Simulation summary

According to MACE-MPA-0 (machine-learned potential), trigonal Ba<sub>2</sub>SrZr<sub>2</sub>SnO<sub>9</sub> [P3m1] (-1% biaxial strain parallel to (0001)) has a volume of 14.7 Å³/atom.
According to SevenNet-0 (machine-learned potential), rhombohedral TiSiC<sub>2</sub> [R3m] has a volume of 11.7 Å³/atom.
According to LDA, trigonal BaHg<sub>2</sub>P<sub>2</sub> [P-3m1] has a volume of 24.3 Å³/atom.
According to MACE-MPA-0 (machine-learned potential), Ir4GeSi [P-6m2] (at 6 GPa) has a volume of 14.0 Å³/atom.
According to PBEsol, tetragonal TiTaNb<sub>2</sub>N<sub>4</sub> [P4/mmm] (6 GPa) has a volume of 10.0 Å³/atom.
At the PBE+D3(BJ) level, trigonal AlBN<sub>2</sub> [P-3m1] (3 GPa) shows a volume of 11.2 Å³/atom.
At the MACE-MPA-0 (machine-learned potential) level, Ti3Co3PbSi2 [P-62m] shows a volume of 14.8 Å³/atom.
According to LDA, tetragonal ordered Sn<sub>0.25</sub>Si<sub>0.25</sub>Ge<sub>0.5</sub> [P-4m2] has a volume of 24.1 Å³/atom.
According to r²SCAN, cubic NiSi<sub>2</sub> [Fm-3m] (-0.75% biaxial strain parallel to (001)) has a volume of 12.9 Å³/atom. Experimentally, unstrained NiSi2 (Fm-3m) has a volume of 13.17 Å³/atom (diffraction).
At the MACE-MPA-0 (machine-learned potential) level, orthorhombic MgPd<sub>3</sub> [Cmmm] (under uniaxial strain of -2.4% in the [001] direction) shows a volume of 15.7 Å³/atom.
At the rVV10 level, monoclinic VSnSe<sub>4</sub> [P2/m] shows a volume of 24.2 Å³/atom.
At the PBE+D3(BJ) level, trigonal Cs<sub>5</sub>RbI<sub>6</sub> [P-3m1] shows a volume of 56.1 Å³/atom.
According to PET-MAD-S 1.6 (machine-learned potential), cubic CaCu<sub>5</sub> [F-43m] has a volume of 14.3 Å³/atom.
At the PBE level, trigonal ordered In<sub>0.5</sub>Al<sub>0.5</sub>N [P3m1] (P3m1 atomic arrangement with 25% mixed pairs) shows a volume of 13.3 Å³/atom.
At the PET-OMAD-S (machine-learned potential) level, In7PAs3Sb3 [Imm2] shows a volume of 30.4 Å³/atom.
At the LDA level, 6H-GeC (initial space group P63mc) shows a volume of 11.9 Å³/atom.
At the LDA level, orthorhombic MoWO<sub>5</sub> [Amm2] shows a volume of 12.9 Å³/atom.
At the r²SCAN level, RbCdSb [P4/nmm] shows a volume of 34.6 Å³/atom.
According to PBEsol, InGa2Al2Sb5 [R3m] has a volume of 30.1 Å³/atom.
According to PET-MAD-S 1.6 (machine-learned potential), trigonal Ti<sub>2</sub>VCu<sub>3</sub> [P3m1] (15 GPa) has a volume of 12.4 Å³/atom.
At the PBEsol level, Al3In3Ag2Co2 [Pm, monoclinic] (biaxially strained by -4.5% in the (001) plane) shows a volume of 16.9 Å³/atom.
According to PBEsol, tetragonal ordered Sc<sub>0.5</sub>Al<sub>0.5</sub>N [P4/mmm] has a volume of 9.9 Å³/atom.
At the SevenNet-0 (machine-learned potential) level, damiaoite (PtIn<sub>2</sub>) shows a volume of 22.7 Å³/atom. When it is measured, the volume is 21.37 Å³/atom (diffraction).
According to PBEsol, tetragonal NaAs [P4/mmm] has a volume of 20.0 Å³/atom.
At the r²SCAN level, tetragonal Co<sub>3</sub>Pt<sub>2</sub>Si<sub>10</sub> [I4/mmm] (-1.5% biaxial strain parallel to (100)) shows a volume of 13.5 Å³/atom.
According to PBEsol, tetragonal Co<sub>2</sub>Ni<sub>3</sub>Si<sub>10</sub> [I4/mmm] (-4.5% biaxial strain parallel to (001)) has a volume of 12.3 Å³/atom.
At the r²SCAN level, trigonal ordered Ga<sub>0.5</sub>Al<sub>0.5</sub>P [P3m1] (20 GPa) shows a volume of 17.6 Å³/atom.
At the PBEsol level, tetragonal MnFePtNi<sub>9</sub> [P4mm] shows a volume of 11.0 Å³/atom.
At the PET-OMat-S (machine-learned potential) level, hexagonal HfMoN<sub>2</sub> [P-6m2] shows a volume of 10.9 Å³/atom.
At the r²SCAN level, In4GaPSb4 [Cm] shows a volume of 31.7 Å³/atom.
At the MACE-MPA-0 (machine-learned potential) level, trigonal ZnHg<sub>2</sub>STe<sub>2</sub> [P3m1] shows a volume of 31.2 Å³/atom.
According to PET-OMat-S (machine-learned potential), tetragonal NbP [I4<sub>1</sub>md] (+1.5% biaxial strain parallel to (001)) has a volume of 16.4 Å³/atom.